DFT results

DFT-r2SCAN run on ordered Ta₀.₅Nb₀.₅ (Fd-3m), Hf_Nb, 1 in 16 finished: density of states within about 0.4 eV of the Fermi energy = 1.356 states/eV per atom
MS-PBEl run on Zr-Al compound Zr₅Al₃ (I4/mcm) (remark: doubtful: it includes the strain energy of another functional's geometry) finished: ΔE_f = -0.38 eV atom⁻¹; vs expt.: formation enthalpy = -384 kJ/mol (Knudsen effusion)
DFT-r2SCAN run on ordered Cs₀.₅K₀.₅InPb (P4mm), Sr_K, 1 in 4 finished: length of lattice vector a = 5.025 Å, unit-cell edge length c = 9.207 Å, average nearest-neighbor distance at the 8-coordinate dopant site = 3.482 Å, volumetric strain based on volume per atom = 0.573 %
DFT-HSE06 run on La-Y-Cu compound LaYCu₂ (Fm-3m), (110)-oriented surface, 12.4 Å film finished: density of states within about 0.2 eV of the Fermi energy = 0.708 states/eV per atom
MACE-MPA-0+D3(BJ) (machine-learned potential) run on barium bismuth oxide BaBi₂O₄ (C2/m) finished: ΔE_f = -1.89 eV atom⁻¹
DFT-PBEsol run on Al2B3P4As (R3m) finished: mean atomic volume = 15.3 Å3/atom
DFT-PBEsol run on hafnium vanadium oxide HfV₂O₆ (C2/m) (remark: without LO-TO splitting) finished: top zone-centre optical mode = 947 cm^-1
DFT (LDA) run on Bi₃As₅Se₁₂ (Pm) finished: orientationally averaged effective hole mass (harmonic average) = 0.940 m₀